Calculated properties

crystal & symmetry & case & method & mean atomic volume [Å³ per atom] & experiment \\
\hline
Ba1 Ca1 Ga1 & P4/nmm & - & r2SCAN+SOC & 36.0 & - \\
Ba1 Br3 Cs1 & I4/mcm & - & GGA-PBEsol & 44.2 & - \\
Mo4InGeC2 & P-6m2 & - & optPBE-vdW & 14.3 & - \\
TaPd & P4/nmm & - & HSE & 16.4 & - \\
B4 magnesium selenide & - & - & r²SCAN & 26.2 & - \\
ordered SnSi$_{1.5}$Ge$_{0.5}$C$_{2}$ & R3m & at a pressure of 4.5 GPa & HSEsol & 13.8 & - \\
Hf2 Mo1 N4 Zr1 & Pmmm & - & GGA-PBEsol & 11.1 & - \\
Ni1 Sn1 & P6$_{3}$/mmc & - & SCAN & 16.8 & volume 18.18 Å³/atom (diffraction) \\
As1 B4 P2 Sb1 & Amm2 & - & GGA-PBEsol & 13.5 & - \\
ordered Mg$_{0.25}$Zn$_{0.75}$Se$_{0.5}$Te$_{0.5}$ & P3m1 & - & SevenNet-0 (machine-learned potential) & 27.7 & - \\
Ba1 Mg1 Mo1 O6 Sr1 & F$\bar{4}$3m & - & r²SCAN & 12.8 & - \\
Mo1 Ni3 & P6$_{3}$/mmc & - & LDA & 11.2 & Mo1 Ni3 (Pmmn): volume 11.90 Å³/atom (diffraction) \\
ordered In$_{0.5}$Ga$_{0.5}$P$_{0.5}$As$_{0.5}$ & P3m1 & ε$_{biax}$ = +1.6% in the (10$\bar{1}$0) plane & GGA-PBEsol & 24.5 & - \\
Ag$_{6}$Au$_{2}$Te$_{3}$Se & #146 & - & r²SCAN & 24.7 & - \\
wurtzite cadmium sulfide & - & - & PET-OMat-S (machine-learned potential) & 26.2 & volume 25.12 Å³/atom (diffraction) \\
Ag1 Cs4 I3 & Cmmm & at a pressure of 2 GPa & HSE & 50.4 & - \\
Au1 Cl2 I1 Na1 Rb3 & Pm & - & MACE-MPA-0+D3(BJ) (machine-learned potential) & 36.2 & - \\
Pd1 Te1 Y2 & R$\bar{3}$m & - & r²SCAN & 27.1 & - \\
In3PAsSb & P3m1 & - & optPBE-vdW & 31.2 & - \\
Pd2 Sn1 Y1 & Fm$\bar{3}$m & at a pressure of 2.5 GPa & r²SCAN & 18.9 & Pd2 Sn1 Y1 (Fm-3m) at ambient pressure: volume 18.96 Å³/atom (diffraction) \\
C1 Sb1 Zr2 & R$\bar{3}$m & - & r²SCAN & 18.3 & - \\
ordered Hf$_{1.5}$Ti$_{1.5}$In & C222 & - & HISS & 20.0 & - \\
As1 Ca1 Mg2 P1 & P3m1 & - & LDA & 21.3 & - \\
Cs1 K1 Na1 Sb1 & P$\bar{3}$m1 & -1.5% [11$\bar{2}$0] uniaxial strain & LDA & 37.4 & - \\
ordered ZrTa$_{1.5}$Nb$_{1.5}$O$_{6}$ & P1 & - & r²SCAN & 14.0 & - \\
ordered Cd$_{0.6}$Hg$_{0.4}$S & R3m & -1% [0001] uniaxial strain & PBEsol+D3 & 24.4 & - \\
In1 N6 Sc5 & Pmmm & - & SevenNet-0 (machine-learned potential) & 11.7 & - \\
Ge1 Li2 S4 Sr1 & I$\bar{4}$2m & - & r²SCAN & 21.0 & volume 20.73 Å³/atom (293 K, diffraction) \\
InGa3As2Sb2 & R3m & - & PET-OMat-S (machine-learned potential) & 28.5 & - \\
Cr1 Fe2 N1 Sc1 & P4/mmm & - & r²SCAN & 12.0 & - \\
Ge1 La2 Pd2 & Immm & - & GGA-PBEsol & 21.9 & - \\
LiS8 & C2/m & - & rVV10 & 21.4 & - \\